Calculated properties

We ran hybrid DFT (HSE06) on intermetallic Hf5Bi4 in No. 87 ((001) biaxial strain, ε = -1.6%) and found that its DOS within ~0.2 eV of E_F is 0.829 states/eV per atom, its strain energy E_s is 5.129 meV per atom and its average in-plane normal stress (+ tensile, − compressive) is -1.724 GPa.
When CdZrF6 (cadmium hexafluorozirconate) in No. 163 is calculated with DFT-PBEsol, the electron effective mass is 0.66 m0.
When the magnesium cadmium mercury telluride Mg2CdHgTe4 in No. 82 ((001) biaxial strain, ε = +1.5%) is calculated with GLLB-SC, the theoretical energy gap is 2.08 eV.
When the lanthanum aluminum gallium oxide La4AlGa3O12 in No. 2 is calculated with PET-OMat-S (machine-learned potential), the mean atomic volume is 12.0 Å3/atom.
We ran DFT-PBEsol on intermetallic CoNi2Pd2 in No. 139 and found that its DOS within ~0.2 eV of E_F is 1.268 states/eV per atom, its spin polarisation near the Fermi level is -61.68 % and its highest spin magnetic moment among all atomic sites is 1.794 μB.
We ran MACE-MPA-0 (machine-learned potential) on CoAg2Cu3Sn6 in P3m1 and found that its lowest zone-center optical phonon frequency (negative if imaginary) is 37.56 cm⁻¹.
We ran DFT-PBEsol on Ir5Ge in C2/m and found that its mean atomic volume is 14.1 Å3/atom.
We ran SevenNet-l3i5 (machine-learned potential) on B27-titanium monoboride ([100] axis strained uniaxially by +1.5%) and found that its mean atomic volume is 10.7 Å3/atom. When unstrained TiB (Pnma) is measured, the volume is 10.67 Å³/atom (diffraction).
We ran DFT (r2SCAN) on intermetallic AgCuBi in No. 139 (at the lattice parameters of AgCuSn) and found that its average nearest-neighbor distance is 2.682 Å and its Bi-site bond length averaged over the 9 nearest neighbours is 2.896 Å.
When C5H4O3 in No. 14 (at 6 GPa) is calculated with HSE06+D3, the electron effective mass is 2.10 m0.
When intermetallic CoAu2AgIn in No. 156 is calculated with DFT (r2SCAN), the DOS within ~0.2 eV of E_F is 0.803 states/eV per atom, the spin polarisation near the Fermi level is -63.54 % and the highest spin magnetic moment among all atomic sites is 1.772 μB.
We ran vdW-DF3-opt1 on C5Cl2BrI2N in P21/c and found that its heat of formation is 0.02 eV/atom.
When the silver zinc gallium sulfide AgZnGaS3 in No. 8 ((001) biaxial strain, ε = +2%) is calculated with hybrid DFT (HSE06), the mean atomic volume is 21.5 Å3/atom.
We ran PET-OMAD-S (machine-learned potential) on the titanium zirconium tungsten carbide TiZrW2C4 in No. 10 and found that its Hill shear modulus is 170.9 GPa, its Young's modulus (Voigt–Reuss–Hill average) is 428.5 GPa, its polycrystalline Poisson's ratio ν (Hill average) is 0.254, its aggregate compressional wave velocity V_P is 6.926 km s⁻¹, its shear sound speed (polycrystalline) is 3.979 km s⁻¹ and its elastic Debye temperature θ_D is 597.6 K.
When Sn2MnReO6 in Fm-3m is calculated with CHGNet 0.3.0 (machine-learned potential), the lowest zone-center optical phonon frequency (negative if imaginary) is -205.6 cm⁻¹.
When intermetallic CoPd2Zn in No. 99 ((001) biaxial strain, ε = +1.5%) is calculated with hybrid DFT (HSE06), the magnetization M is 0.59 μB/atom.